Simulation summary

Q: What does PET-OMat-S (machine-learned potential) give for PdRu6Sn4 (P3m1)?
A: The volume is 17.2 Å3/atom.

Task: estimate the DFT-r2SCAN result for Cu2Al3 (P-3m1) ((10-10) plane strained biaxially by +1.6%).
Answer: volume 14.8 Å3/atom

Q: What does DFT-PBEsol give for Fe2Mn5 (Immm) (remark: doubtful)?
A: The volume is 10.3 Å3/atom.

Q: What does MACE-MPA-0 (machine-learned potential) give for AgGaTe2 (P3m1)?
A: The volume is 28.1 Å3/atom.
As measured, AgGaTe2 (I-42d) has a volume of 29.51 Å³/atom (diffraction).

Task: estimate the DFT-PBEsol result for cubic Laves phase TmAl2.
Answer: volume 19.6 Å3/atom

Q: What does rev-vdW-DF2 give for Sn2TiS2Se4 (P-3m1)?
A: The volume is 23.9 Å3/atom.

Q: What does PET-OMat-S (machine-learned potential) give for In5GaP4Sb2 (Cm) ((001) plane strained biaxially by -1.6%)?
A: The volume is 28.0 Å3/atom.

Task: estimate the DFT-r2SCAN result for YAu4Ag2 (I4/mmm) ((001) plane strained biaxially by +1%).
Answer: volume 19.6 Å3/atom

Q: What does PET-OMat-S (machine-learned potential) give for NbNi7 (P-6m2)?
A: The volume is 11.6 Å3/atom.

Task: estimate the PET-OMAD-S (machine-learned potential) result for Al2LaSi2 (P4/mmm).
Answer: volume 18.7 Å3/atom

Q: What does rVV10 give for C13H10N4O5 (C2) (at 0.5 GPa)?
A: The volume is 9.3 Å3/atom.
When C13H10N4O5 (C2) at ambient pressure is measured, the volume is 9.89 Å³/atom (120 K, diffraction).

Task: estimate the DFT-HSE06 result for CN (Pnnm) (P = 4 GPa).
Answer: volume 6.0 Å3/atom

Q: What does DFT-r2SCAN give for LaSc2Si4 (Immm) ((001) plane strained biaxially by -1.5%)?
A: The volume is 19.2 Å3/atom.

Q: What does HSE06+D3 give for C6H11Cl3O2 (P21/c) (at 2 GPa)?
A: The volume is 9.1 Å3/atom.
In the lab, C6H11Cl3O2 (P21/c) at ambient pressure shows a volume of 10.42 Å³/atom (223 K, diffraction).

Task: estimate the DFT-r2SCAN result for NiW (Pm-3m).
Answer: volume 13.2 Å3/atom

Q: What does DFT-r2SCAN give for MgZn3Se4 (C2/m)?
A: The volume is 19.4 Å3/atom.

Task: estimate the SevenNet-0 (machine-learned potential) result for Co3Ni (P-6m2).
Answer: volume 10.8 Å3/atom

Q: What does rVV10 give for C9H9ClN2O2 (P-1) ((001) plane strained biaxially by +1.6%)?
A: The volume is 9.8 Å3/atom.
As measured, unstrained C9H9ClN2O2 (P-1) has a volume of 10.20 Å³/atom (298 K, diffraction).

Q: What does HSE06+D3 give for W3S2Se2Te2 (P3m1) (P = 1.5 GPa)?
A: The volume is 20.6 Å3/atom.

Q: What does MACE-MPA-0+D3(BJ) (machine-learned potential) give for In2Al2Ga2Te5Se (Cm) (ε_[010] = +4.5%, uniaxial)?
A: The volume is 31.5 Å3/atom.

Q: What does PET-OMAD-S (machine-learned potential) give for wurtzite ZnS (P6_3mc) (input structure: wurtzite (B4))?
A: The volume is 19.2 Å3/atom.
In experiments on ZnS (P63mc), the volume is 19.81 Å³/atom (diffraction).

Task: estimate the PET-OMat-S+D3(BJ) (machine-learned potential) result for Y3Sc2In2N7 (I4/mmm).
Answer: volume 13.1 Å3/atom

Task: estimate the MS-B86bl result for SrCuAs (P4/nmm).
Answer: volume 22.2 Å3/atom

Q: What does DFT-PBEsol give for MgAl2O4 spinel (ε_[111] = +1.5%, uniaxial)?
A: The volume is 9.6 Å3/atom.
Experiment gives unstrained MgAl2O4 (Fd-3m) a volume of 9.87 Å³/atom (diffraction).